Crystal & Space group & Case & Method & Remark & Magnetic moment per atom [Bohr magnetons per atom] & experiment \\
\hline
CrCsTe$_2$ & R3m & biaxially strained by +1% in the (0001) plane, cell otherwise fixed & DD-r²SCANH & - & 0.75 & - \\
vanadium(III) fluoride & Pm$\bar{3}$m & up-up-down-down spin configuration & LDA & - & 0.00 & - \\
CrMgRbCsH$_6$ & P3m1 & AFM, alternating (10$\bar{1}$1) planes & TASK & - & 0.00 & - \\
C$_{14}$H$_{24}$CoN$_2$O$_{15}$P$_4$ & C2/c & - & TASK & - & 0.05 & - \\
CoIr$_3$ & I4/mmm & +1% [001] uniaxial strain & HSE06 & - & 0.68 & - \\
Y4Co4InGa & C2 & spins ferromagnetic & PBEsol & - & 0.10 & - \\
iron distannide & Fmmm & - & PBEsol & - & 0.00 & - \\
Co$_3$Ir$_3$Mo$_2$ & Pm & +1% [100] uniaxial strain & r²SCAN & - & 0.43 & - \\
UWB4 & Cmmm & +1% biaxial strain in the (001) plane & BLYP & doubtful & 0.15 & - \\
CrRb$_2$Cl$_2$Br$_2$ & I4/mmm & AFM, alternating (101) planes & r²SCAN & - & 0.00 & - \\
Zr2VSSe5 & P3m1 & - & rev-vdW-DF2 & - & 0.12 & - \\
CeHI$_2$ & R3m & - & LDA+U & - & 0.25 & - \\
VTi$_2$Te$_4$ & P$\bar{1}$ & biaxially strained by +1.6% in the (001) plane & r²SCAN & - & 0.29 & - \\
cobalt chloride & Fm$\bar{3}$m & - & MS2 & not the ground state & 1.00 & - \\
Zn$_8$NbMn$_3$ & P3m1 & under an applied pressure of 5 GPa & r²SCAN & - & 0.76 & - \\
OsNa$_2$Cl$_6$ & R$\bar{3}$ & biaxially strained by -1.5% in the (0001) plane & rVV10 & - & 0.22 & - \\
Mn$_8$CaBaAs$_4$ & P2/m & - & HSE12 & - & 2.43 & - \\
VHg & R-3m & - & PBEsol & not the ground state & 0.27 & - \\
Fe4Pt3Ni2 & C2/m & on the lattice of Fe4Pt3Pd2 & r²SCAN & - & 1.68 & - \\
double perovskite WCoBa$_2$O$_6$ & - & - & HSE06 & - & 0.30 & saturation moment per atom = 0.21 μB (in a saturating field, 1.6 K, pulsed-field magnetization) \\
Ni$_4$CoY$_2$Si$_3$ & P$\bar{4}$m2 & uniaxial [100] strain of +2%, laterally clamped & TPSS & - & 0.22 & - \\
InCoLa$_3$S$_7$ & P6$_3$ & FM spin arrangement & HSE06 & - & 0.08 & - \\
FeNiMn2O6 & R3 & on the lattice of FeNiTi2O6 & vdW-DF-C09 & - & 1.20 & - \\
NiLaO$_6$Br & P312 & same cell size and shape as LaNiO$_6$I & HSE06 & - & 0.22 & - \\
Co$_5$FeMn$_6$ & Immm & - & TASK & - & 2.60 & - \\
fcc neptunium dihydride & - & biaxially strained by +2.4% in the (001) plane, cell otherwise fixed & TASK & not the ground state & 1.50 & - \\
hcp nickel & - & - & r²SCAN & - & 0.70 & Ni (Fm-3m): saturation moment per atom = 0.606 μB (extrapolated to 0 K) \\
V2Cr3Ru & R-3m & on the lattice of Ta2Cr3Ru & r²SCAN & - & 0.27 & - \\
plutonium monoantimonide & Fm$\bar{3}$m & biaxially strained by +1.5% in the (001) plane & mBEEF & - & 2.51 & unstrained PuSb (Fm-3m): saturation moment per atom = 0.335 μB (magnetization along the easy [100] axis) \\
D019 Mn$_3$Ge & - & +0.75% [0001] uniaxial strain & MS-PBEl & - & 2.47 & unstrained Mn3Ge (D0_22, I4/mmm): saturation moment per atom = 0.23 μB (298 K, composition Mn3.4Ge) \\
CuMoO$_4$ & Cmmm & - & HSE06 & - & 0.17 & - \\
In$_2$Co$_3$B$_2$ & Cmmm & - & PBEsol & - & 0.02 & - \\